{"formula": "monoclinic MgSnO3 (magnesium metastannate)", "sg": "P21/m, monoclinic", "xc": "r2SCAN+D3(BJ)", "average volume per atom [A^3/atom]": 13.6}
{"formula": "monoclinic B3PAsSb", "sg": "Cm, monoclinic", "xc": "GW (G₀W₀@HSE06)", "computed E_g (direct) [eV]": 1.809}
{"formula": "wurtzite gallium mononitride", "case": "under uniaxial strain of +1.2% in the [1-100] direction", "xc": "PBEsol on HSE06 bands+SOC", "electron mobility averaged over all directions at room temperature [cm² V⁻¹ s⁻¹]": 1793, "μ_n (∥ stress, 300 K) [cm² V⁻¹ s⁻¹]": 1857, "average electron mobility perpendicular to the stress at room temperature [cm² V⁻¹ s⁻¹]": 1760, "orientation-averaged mobility of holes at room temperature [cm² V⁻¹ s⁻¹]": 87.77, "hole mobility along the stress direction at room temperature [cm² V⁻¹ s⁻¹]": 48.98, "mean hole mobility transverse to the applied stress at room temperature [cm² V⁻¹ s⁻¹]": 107.2, "experiment": "unstrained GaN (P63mc): hole mobility 10 cm²/(V s) (298 K, low field); unstrained GaN (wurtzite, P63mc): electron mobility 1200 cm²/(V s) (bulk)"}
{"formula": "cubic MgZrRu4", "sg": "F-43m, cubic", "xc": "r2SCAN", "volumetric mass density [g/cm³]": 9.001, "mean NN distance [angstrom]": 2.713, "lattice parameter a [angstrom]": 7.266, "avg. NN distance at the Ru site (6 neighbors) [angstrom]": 2.569}
{"formula": "Ti3Au", "sg": "P4/mmm", "case": "+1% biaxial strain in the (001) plane", "xc": "PBEsol", "average volume per atom [A^3/atom]": 16.5, "experiment": "unstrained Ti3Au (Pm-3m): volume 17.83 Å³/atom (diffraction)"}
{"formula": "rhombohedral BaSrNiGa", "sg": "R3m, rhombohedral", "case": "at a pressure of 2 GPa", "xc": "PBEsol", "computed band-gap energy [eV]": 0.00}
{"formula": "tetragonal barium dioxide", "sg": "I4/mmm, tetragonal", "case": "shear strain of +4.5% between the [001] and [110] directions", "xc": "DSH", "remark": "doubtful: differences from other cells or methods may come from unequal k-meshes, smearings or other settings", "computed E_g (direct) [eV]": 5.460}
{"formula": "cubic AlN (aluminium nitride)", "sg": "Fm-3m, cubic", "xc": "HISS", "computed E_g (direct) [eV]": 8.421, "experiment": "AlN (F-43m): smallest direct gap 5.93 eV (film, spectroscopic ellipsometry)"}